{"compound": "2H-SnS2", "method": "HSE06", "calculated bandgap energy [eV]": 2.05, "experiment": "band gap = 2.31 eV"}
{"compound": "LaVMo2", "space_group": "P2/m, monoclinic", "system": "at the lattice parameters of HfVMo2", "method": "PBE", "calculated bandgap energy [eV]": 0.00}
{"compound": "GaAl2P3", "space_group": "C222, orthorhombic", "system": "(010) plane strained biaxially by -2%", "method": "PBE0@PBE", "calculated bandgap energy [eV]": 2.73}
{"compound": "GaTe", "system": "sheet, +3% uniaxial strain in its plane, at right angles to a shortest lattice vector, other dimensions held", "method": "PBE+D3(BJ)", "calculated bandgap energy [eV]": 1.35}
{"compound": "InAuS3", "space_group": "Cc, monoclinic", "system": "(001) plane strained biaxially by +1.5%", "method": "HSE06@PBE", "calculated bandgap energy [eV]": 2.00}
{"compound": "half-Heusler LiMgP", "space_group": "F-43m, cubic", "system": "+0.5% [110] uniaxial strain", "method": "HSE06@PBE", "calculated bandgap energy [eV]": 2.19, "experiment": "unstrained LiMgP (F-43m): optical gap = 2.43 eV (taken as a direct gap, at an unstated temperature)"}
{"compound": "TiSiC2", "space_group": "P3m1", "system": "at 12 GPa", "method": "GW (G₀W₀@PBE)", "calculated bandgap energy [eV]": 1.58}
{"compound": "MgHg2Zn5Te8", "space_group": "P3m1, trigonal", "method": "HSE06@PBE", "calculated bandgap energy [eV]": 1.03}
{"compound": "YGa2N3", "space_group": "Immm, orthorhombic", "method": "mBJ", "calculated bandgap energy [eV]": 1.86}
{"compound": "Cs2Cd3P2Se", "space_group": "P6/mmm, hexagonal", "method": "PBE", "calculated bandgap energy [eV]": 0.00}
{"compound": "GaAs", "method": "WC", "remark": "doubtful: the gap is so narrow that the bands may be crossed or inverted", "calculated bandgap energy [eV]": 0.03, "experiment": "band gap = 1.42 eV (cubic, direct)"}
{"compound": "BiSbTe3", "system": "sheet, -3% biaxial strain in its plane", "method": "HSE06@PBE", "calculated bandgap energy [eV]": 1.26}
{"compound": "ordered Hg0.5Zn0.5Se", "space_group": "P3m1, trigonal", "system": "P3m1-ordered, unlike-pair fraction 12%", "method": "PBE", "calculated bandgap energy [eV]": 0.00}
{"compound": "Nb4VN5", "space_group": "I4/mmm, tetragonal", "method": "HSE06", "calculated bandgap energy [eV]": 0.00}
{"compound": "GeSi5", "space_group": "P-6m2, hexagonal", "method": "MS2", "calculated bandgap energy [eV]": 0.82}
{"compound": "ordered SnS1.5Se0.5", "space_group": "Cm, monoclinic", "method": "HSE06", "calculated bandgap energy [eV]": 1.71}
{"compound": "ordered AlP0.5Sb0.5", "space_group": "R3m, rhombohedral", "method": "PBE", "calculated bandgap energy [eV]": 0.36}
{"compound": "ordered AlP0.2As0.8", "space_group": "R3m, rhombohedral", "system": "(0001) plane strained biaxially by +1%", "method": "TPSS", "calculated bandgap energy [eV]": 1.53}
{"compound": "InAlPSb", "space_group": "R3m, rhombohedral", "system": "(0001) plane strained biaxially by +1%", "method": "HSE06", "calculated bandgap energy [eV]": 0.61}
{"compound": "InGa2AlO6", "space_group": "Cm, monoclinic", "system": "-1% [100] uniaxial strain", "method": "PBE", "calculated bandgap energy [eV]": 2.03}
{"compound": "CdTe", "method": "GW (G₀W₀@PBE)", "calculated bandgap energy [eV]": 1.51, "experiment": "band gap = 1.45 eV (298 K)"}
{"compound": "Cu2Sb-type Fe2As", "system": "(001) plane strained biaxially by +1.5%", "method": "PBEsol", "calculated bandgap energy [eV]": 0.00, "experiment": "unstrained Fe2As (P4/nmm): band gap = 0 eV (metallic, no gap)"}
{"compound": "Sn2Ge2SeTe3", "space_group": "Cm, monoclinic", "system": "-1% [001] uniaxial strain", "method": "PBE", "calculated bandgap energy [eV]": 0.25}
{"compound": "AlSc2N3", "space_group": "Immm, orthorhombic", "method": "PBE", "calculated bandgap energy [eV]": 0.50}
{"compound": "Pb4SeSTe2", "space_group": "P4/mmm, tetragonal", "system": "[001], [110] shear strain component = +4.5%", "method": "WC", "calculated bandgap energy [eV]": 0.00}
{"compound": "8H-ZnS", "space_group": "P63mc", "method": "MS2", "calculated bandgap energy [eV]": 2.62, "experiment": "band gap = 3.83 eV (8H)"}
{"compound": "MgZnPI", "space_group": "P3m1, trigonal", "system": "(0001) plane strained biaxially by +1.6%, remaining dimensions unchanged", "method": "HSE06", "calculated bandgap energy [eV]": 1.67}
{"compound": "Ga3AlO6", "space_group": "R3", "method": "HSE06@PBE", "calculated bandgap energy [eV]": 4.68, "experiment": "Al0.5Ga1.5O3 (alloy, monoclinic beta, C2/m): band gap = 5.15 eV (film, XPS energy loss onset)"}
{"compound": "AuCu2Sn", "space_group": "Amm2, orthorhombic", "system": "(001) plane strained biaxially by +1%", "method": "PBE", "calculated bandgap energy [eV]": 0.00}
{"compound": "ordered Hf0.25Zr0.75Se2", "space_group": "P-3m1, trigonal", "system": "(0001) plane strained biaxially by +1%", "method": "HSEsol", "calculated bandgap energy [eV]": 0.64}
{"compound": "Hf2VNb3N6", "space_group": "P3m1, trigonal", "method": "SCAN", "calculated bandgap energy [eV]": 0.00}
{"compound": "BaTaO3", "space_group": "Pm-3m, cubic", "system": "(111) plane strained biaxially by -1%", "method": "PBEsol", "calculated bandgap energy [eV]": 0.00}